{"compound": "ZrV₂O₇ (zirconium pyrovanadate)", "space_group": "C2/c, #15", "method": "r2SCAN", "frequency of the highest optical mode at q = 0 neglecting LO–TO splitting [cm^-1]": 1030, "dS/dΩ of the strongest Raman line within 700–1400 cm⁻¹ [10⁻⁹ per cm and steradian]": 274.6, "integrated intensity of the strongest Raman peak between 700 and 1400 cm⁻¹ relative to the whole spectrum [%]": 19, "Raman efficiency summed over all non-longitudinal modes between 700 and 1400 cm⁻¹ [10⁻⁹ per cm and steradian]": 839.4, "expt.": "ZrV2O7 (Pa-3): highest zone-centre phonon = 1023 cm⁻¹ (powder, 295 K, Raman)"}